Simulation summary

Q: What does hybrid DFT (HSE06) give for a 2D slab of antimony(III) selenide (both in-plane lattice constants changed by -1%)?
A: The calculated smallest direct gap is 1.357 eV.

Task: estimate the DFT-PBE result for SiGe2N4 (P21/m).
Answer: calculated smallest direct gap 2.721 eV

Task: estimate the PW91 result for rhombohedral Bi2LiNaO6 (R3, No. 146).
Answer: calculated smallest direct gap 0.723 eV

Task: estimate the GW (G₀W₀@PBE) result for orthorhombic ordered Ti0.5Zr0.5O2 (Cmmm, No. 65).
Answer: calculated smallest direct gap 3.749 eV
Measurements on Ti0.5Zr0.5O2 (alloy, Pbcn) find a band gap of 3.65 eV (diffuse reflectance at room temperature).

Q: What does DFT (LDA) give for monoclinic SnPb4S2Te3 (C2/m, No. 12) (ε_biax = +1% in the (001) plane) (remark: doubtful: the gap is so narrow that the bands may be crossed or inverted)?
A: The calculated smallest direct gap is 0.122 eV.

Q: What does HSE06@PBE give for tetragonal germanium oxide (I-4m2, No. 119)?
A: The calculated smallest direct gap is 5.210 eV.
Experiment gives GeO2 (rutile, P42/mnm) a band gap of 4.6 eV (single crystal, spectroscopic ellipsometry).

Q: What does LDA (VWN) give for AlSb (F-43m)?
A: The calculated smallest direct gap is 1.447 eV.
Experimentally, it has a smallest direct gap of 2.22 eV (300 K).

Task: estimate the HSE06@PBE result for monoclinic Si3Se2O4 (C2, No. 5).
Answer: calculated smallest direct gap 3.772 eV

Task: estimate the DFT (LDA) result for cubic disodium molybdate.
Answer: calculated smallest direct gap 4.518 eV
As measured, it has an optical gap of 4.57 eV (absorption edge from [F(R)hv]^2 plot, UV-Vis diffuse reflectance).

Q: What does optB88-vdW give for monoclinic SnCdSi2O6 (C2/c, No. 15) (ε_biax = -2.4% in the (001) plane)?
A: The calculated smallest direct gap is 3.366 eV.

Task: estimate the hybrid DFT (HSE06) result for orthorhombic Ga2La3Lu3O10 (Fmm2, No. 42) (fixed Eu3La3Ga2O10 cell).
Answer: calculated smallest direct gap 1.689 eV

Task: estimate the DFT (r2SCAN) result for K2SeBr6 (Fm-3m) (-2% uniaxial strain along [111]).
Answer: calculated smallest direct gap 2.167 eV

Q: What does mBJ give for brookite TiO2 (Pbca)?
A: The calculated smallest direct gap is 3.256 eV.
In the lab, it shows a band gap of 3.0 eV (brookite).

Task: estimate the PW91 result for tausonite (strontium titanium oxide) (3 GPa).
Answer: calculated smallest direct gap 2.225 eV
Experimentally, SrTiO3 (cubic perovskite, Pm-3m) at ambient pressure has a smallest direct gap of 3.75 eV (Γ-Γ).

Q: What does GLLB-SC give for rhombohedral MgCdSTe (R3m, No. 160) (ε_biax = +1% in the (10-10) plane)?
A: The calculated smallest direct gap is 1.874 eV.

Q: What does DFT-PBE give for a sheet of SnPt3S2Se6 (+1.6% uniaxial strain along a shortest lattice vector)?
A: The calculated smallest direct gap is 1.179 eV.

Q: What does TPSS give for a sheet of InS (-0.75% uniaxial strain in its plane, at right angles to a shortest lattice vector)?
A: The calculated smallest direct gap is 2.306 eV.

Q: What does r²SCAN+D3(BJ) give for tetragonal CuAuCl2 (P4/mmm, No. 123)?
A: The calculated smallest direct gap is 1.230 eV.

Task: estimate the r²SCAN0 result for cubic trilithium arsenide (Fm-3m, No. 225).
Answer: calculated smallest direct gap 4.320 eV

Task: estimate the optB88-vdW result for hexagonal zinc(II) sulfide (initialized in the wurtzite phase).
Answer: calculated smallest direct gap 2.017 eV
Measurements on ZnS (P63mc) find a band gap of 3.91 eV (2H, 2 K, gap at Gamma).

Q: What does HSEsol give for Sr3HfTi2O9 (P4/mmm) (+2% biaxial strain in the (001) plane, other dimensions held)?
A: The calculated smallest direct gap is 3.429 eV.

Q: What does HSE06@PBE give for rhombohedral HgZnSSe (R3m, No. 160) (+2% [11-20] uniaxial strain)?
A: The calculated smallest direct gap is 1.163 eV.

Q: What does PBE+D3(BJ) give for hexagonal ordered W0.5Mo0.5S2 (P-6m2, No. 187) (ε_biax = +1.5% in the (0001) plane)?
A: The calculated smallest direct gap is 1.379 eV.
Experimentally, unstrained W0.5Mo0.5S2 (alloy, P63/mmc) has a smallest direct gap of 1.92 eV (80 K, reflectance).

Task: estimate the PBE0@PBE result for GeSi2O6 (C222) (+2% uniaxial strain along [001]).
Answer: calculated smallest direct gap 6.935 eV

Task: estimate the HSE06@PBE result for orthorhombic Al3P2As (Imm2, No. 44) (fixed Ga3P2As cell).
Answer: calculated smallest direct gap 2.246 eV

Task: estimate the PBE+D3(BJ) result for In4Ga4SSe7 (Pm).
Answer: calculated smallest direct gap 0.440 eV

Q: What does HSE03 give for orthorhombic ordered SnS0.5Se0.5 (Amm2, No. 38) (fixed Pb2SSe cell)?
A: The calculated smallest direct gap is 1.016 eV.

Q: What does hybrid DFT (HSE06) give for trigonal MoWSe2Te2 (P3m1, No. 156) (ε_biax = -1% in the (0001) plane)?
A: The calculated smallest direct gap is 1.813 eV.

Q: What does hybrid DFT (HSE06) give for CuGaSeTe (I212121)?
A: The calculated smallest direct gap is 1.181 eV.
Experiment gives CuGaSeTe (I-42d) a band gap of 1.5 eV (film, optical transmittance and reflectance).

Q: What does HSE06@PBE give for monoclinic YNaC2O6 (C2, No. 5)?
A: The calculated smallest direct gap is 6.809 eV.

Q: What does HSE06@PBE give for orthorhombic indium orthotantalate (Cmc21, No. 36)?
A: The calculated smallest direct gap is 3.587 eV.

Q: What does DFT-PBEsol give for MgZnO2 (Pmc21)?
A: The calculated smallest direct gap is 2.020 eV.
In the lab, MgZnO2 (alloy, P63mc) shows a band gap of 4.5 eV (film).